We ran HSE06 on orthorhombic FeB2 (Pnma) ((010)-plane biaxial strain: +1%) and found that its theoretical band gap is 1.17 eV.

We ran MS2 on tetragonal Fe2Co3Pt3 (P4mm) and found that its theoretical band gap is 0.00 eV.

We ran HSE06@PBE on Mg2ZnO3 (P-3m1) (+1.6% uniaxial strain along [0001], other dimensions held) and found that its theoretical band gap is 4.83 eV.

When rhombohedral SrMgOS (R3m) (at 16 GPa) is calculated with HSE06@PBE, the theoretical band gap is 3.55 eV.

We ran WC on ZnPbSeTe (P3m1) (on the lattice of ZnHgSeTe) and found that its theoretical band gap is 0.00 eV.

We ran HSE06@PBE on a two-dimensional crystal of WAsBr (ε_biax = +2% in plane) and found that its theoretical band gap is 1.34 eV.

We ran PBE on a two-dimensional crystal of PbSeO3 (ε_biax = -1.5% in plane) and found that its theoretical band gap is 3.80 eV.

We ran LAK on orthorhombic BaSrHfZrO6 (Pmmm) and found that its theoretical band gap is 4.16 eV.

When β-TaNO (P21/c) (-3.6% uniaxial strain along [001], other dimensions held) is calculated with PBE0@PBE, the theoretical band gap is 3.84 eV. When unstrained TaNO (P21/c) is measured, the band gap is 2.5 eV (approximate value).

We ran SCAN on monoclinic ordered Hf0.5Ti0.5B (P2_1/m) ((001)-plane biaxial strain: +0.5%) and found that its theoretical band gap is 0.00 eV.

We ran r2SCAN on a two-dimensional crystal of MoS2 (uniaxial strain of -2% parallel to the shortest primitive vector) and found that its theoretical band gap is 1.88 eV.

When trigonal ordered In0.5Al0.5Sb (P3m1) is calculated with PBE, the theoretical band gap is 0.46 eV.

We ran r2SCAN on trigonal YAl4BN6 (P3m1) (at 6 GPa) and found that its theoretical band gap is 3.13 eV.

We ran HSE06@PBE on monoclinic ordered W0.5Mo0.5O3 (P2_1) and found that its theoretical band gap is 2.86 eV.

When trigonal MgZn2O3 (P3m1) is calculated with HSE06@PBE, the theoretical band gap is 3.00 eV. When MgZn2O3 (alloy, P63mc) is measured, the band gap is 3.99 eV (film, optical transmission).

When wurtzite GaP is calculated with HSEsol, the theoretical band gap is 2.01 eV. In the lab, GaP (wurtzite, P63mc) shows a band gap of 2.13 eV (nanostructure, 4 K).

We ran PBEsol on Li2Ba2Cd3Sn3 (Cm) (-0.75% biaxial strain in the (100) plane) and found that its theoretical band gap is 0.00 eV.

We ran LDA on epsilon-In2S3 ((11-20)-plane biaxial strain: +3%) and found that its theoretical band gap is 0.18 eV. As measured, unstrained In2S3 (β, I41/amd) has a band gap of 2.0 eV (direct).

When orthorhombic SrPbSn2O6 (Amm2) is calculated with PBE (remark: doubtful), the theoretical band gap is 1.05 eV.

When monoclinic Li5TiP3 (C2/c) is calculated with rSCAN, the theoretical band gap is 0.84 eV.

When ScGe2SbTe5 (P3m1) (+4.5% shear strain between [1-100] and [0001]) is calculated with rVV10, the theoretical band gap is 0.44 eV.

We ran HSE03 on trigonal Cd6S3Se2Te (P3m1) and found that its theoretical band gap is 0.48 eV.

We ran r2SCAN+rVV10 on rhombohedral TiNbRu4Al2 (R-3m) and found that its theoretical band gap is 0.00 eV.

We ran HSE06@PBE on Pb5Cl2Br8 (P4/n) and found that its theoretical band gap is 3.40 eV.